With DFT-PBEsol, we obtain for Mg6RuIn2 (space group P-62m) (remark: without LO-TO splitting) a top zone-centre optical mode of 267 cm-1.

Calculations on CsOsF6 (cesium hexafluoroosmate(V)) (space group R-3m) (+3.6% shear strain between [1-100] and [11-20]) with MACE-MPA-0 (machine-learned potential) (remark: without LO-TO splitting) yield a top zone-centre optical mode of 637 cm-1.

With DFT-HSE06, we obtain for YCrF6 (space group R-3) (-4.5% biaxial strain in the (0001) plane, other dimensions held) (remark: without LO-TO splitting) a top zone-centre optical mode of 636 cm-1.

Calculations on BiCuOTe (bismuth copper oxytelluride) (space group P4/nmm) with DFT-r2SCAN (remark: without LO-TO splitting) yield a top zone-centre optical mode of 378 cm-1.

With DFT-PBEsol, we obtain for SrLa2Hg3 (space group P4/mmm) (remark: without LO-TO splitting) a top zone-centre optical mode of 107 cm-1.

In the lab, AlN (F-43m) shows a highest zone-centre phonon of 646 cm⁻¹ (film, infrared spectroscopic ellipsometry). Calculations on AlN (space group Fm-3m) with DFT-r2SCAN (remark: without LO-TO splitting) yield a top zone-centre optical mode of 467 cm-1.

Calculations on ordered Hf0.2Zr0.8 (space group Immm) (+1% biaxial strain in the (010) plane) with DFT-r2SCAN (remark: without LO-TO splitting) yield a top zone-centre optical mode of 165 cm-1.

With DFT-r2SCAN, we obtain for NbIrZn (space group P-6m2) (remark: without LO-TO splitting) a top zone-centre optical mode of 255 cm-1.

With BEEF-vdW, we obtain for RhSn (space group P6_3/mmc) (remark: without LO-TO splitting) a top zone-centre optical mode of 191 cm-1.

Calculations on Lu2MoO6 (space group I-42m) with DFT-PBEsol (remark: without LO-TO splitting) yield a top zone-centre optical mode of 947 cm-1.

With DFT (LDA), we obtain for SnO (tin monoxide) (space group Pmn2_1) (+2.4% shear strain between [100] and [001]) (remark: without LO-TO splitting) a top zone-centre optical mode of 480 cm-1.

Measurements on unstrained InTaO4 (P2/c) find a highest zone-centre phonon of 829 cm⁻¹ (powder, Raman scattering). With DFT-PBEsol, we obtain for InTaO4 (indium tantalate) (space group C2/m) (on the lattice of InVO4) (remark: without LO-TO splitting) a top zone-centre optical mode of 1021 cm-1.

With DFT-PBEsol, we obtain for CsTlTeSe4 (space group Cm) (remark: without LO-TO splitting) a top zone-centre optical mode of 238 cm-1.

With DFT-r2SCAN, we obtain for ordered Cd0.25Hg0.75Te (space group I-42m) (remark: without LO-TO splitting) a top zone-centre optical mode of 146 cm-1.

With PET-MAD-S 1.6 (machine-learned potential), we obtain for IrRhPt10 (space group C2/m) (+1.5% biaxial strain in the (001) plane) (remark: without LO-TO splitting) a top zone-centre optical mode of 190 cm-1.

With DFT-PBEsol, we obtain for Sc4TiO8 (space group C2/m) (remark: without LO-TO splitting) a top zone-centre optical mode of 701 cm-1.

With rVV10, we obtain for InBiS3 (space group C2/m) (remark: without LO-TO splitting) a top zone-centre optical mode of 285 cm-1.

Calculations on YNiGe (space group P6_3/mmc) with DFT-PBEsol (remark: without LO-TO splitting) yield a top zone-centre optical mode of 243 cm-1.

With DFT-HSE06, we obtain for TiIrAgCu (space group F-43m) (remark: without LO-TO splitting) a top zone-centre optical mode of 243 cm-1.

With DFT-HSE06, we obtain for Ti6O (space group P-31m) (+2% uniaxial strain along [11-20], other dimensions held) (remark: without LO-TO splitting) a top zone-centre optical mode of 498 cm-1.

Calculations on Lu2PdAg (space group P4/mmm) with DFT-PBEsol (remark: without LO-TO splitting) yield a top zone-centre optical mode of 128 cm-1.

With DFT-PBEsol, we obtain for HfNiCuIn (space group F-43m) (-2% biaxial strain in the (001) plane) (remark: without LO-TO splitting) a top zone-centre optical mode of 191 cm-1.

With DFT-PBEsol, we obtain for ordered Cs0.5Rb0.5LiTe (space group P4mm) (on the lattice of CsKLi2Te2) (remark: without LO-TO splitting) a top zone-centre optical mode of 322 cm-1.

Calculations on Ti2MoPd (space group P4/mmm) with EAM (force field) (remark: without LO-TO splitting) yield a top zone-centre optical mode of 243 cm-1.